Computed values

orthorhombic cesium potassium silver antimonide CsKAgSb in Ama2, #40 by r2SCAN+D3(BJ) (remark: doubtful) → hole mass (harmonic mean over directions) 2.080 m_e
rhombohedral silver aluminum selenide AgAlSe<sub>2</sub>(10-10) surface in R-3m, #166, 5.4 Å thick by PBEsol → surface energy 0.72 J/m²
hexagonal zirconium iridium antimonide Zr<sub>6</sub>IrSb<sub>2</sub> in P-62m, #189 by HSE06 → energy of formation -0.83 eV per atom
LaCo2AsN in Cmcm by HSEsol → calculated band gap 0.00 eV [experiment: band gap 0 eV (metallic, no gap)]
tetragonal calcium nickel silicide CaNi<sub>4</sub>Si<sub>2</sub> in I4/mcm, #140 by r2SCAN → volume 13.3 Å³ per atom
cubic cesium cobalt hydride Cs<sub>3</sub>CoH<sub>6</sub> in Fm-3m, #225, neutral H-site vacancy, periodic cell with 30 atoms by r2SCAN → net spin moment of the cell 1 μB, largest spin moment on one atom 0.823 μB
rubidium nickel antimonide Rb<sub>2</sub>NiSb<sub>2</sub>, (100)-oriented film, about 7 Å thick, orientation given in the ordered crystal's axes, with arsenic in place of the outermost antimony by HSE12 → ionization potential 2.63 eV
trigonal Mg-In compound Mg<sub>7</sub>In<sub>2</sub>(11-20) surface in P-31m, #162, 11.0 Å thick by HSE06 → work function 3.57 eV
tetragonal ordered Ba<sub>0.5</sub>Ca<sub>0.5</sub>TaO<sub>3</sub> in P4/mmm, #123, neutral Ta-site vacancy, periodic cell with 40 atoms by HSE06 → density of states within about 0.4 eV of the Fermi level 0.107 states/eV per atom
monoclinic Fe-Co-Pt-Ni compound Fe<sub>7</sub>Co<sub>2</sub>PtNi<sub>4</sub> in P2/m, #10, Pd at the Co position, sublattice concentration 1/4 by r2SCAN+rVV10 → density of states within about 0.4 eV of the Fermi level 0.681 states/eV per atom, spin polarisation near the Fermi level -61.95 %, net spin moment of the cell 53 μB, largest spin moment on one atom 3.130 μB
CuMnNiGeO₆ in R3 by HSE06 (remark: not the ground state) → net moment 0.60 μB per atom
tetragonal Mo-Ni-Al compound Mo<sub>2</sub>NiAl<sub>5</sub> in P4/mmm, #123 by PBEsol+DMFT → largest lasting moment of a d shell in the paramagnet 0.355 μB, largest instantaneous moment of a d shell 1.698 μB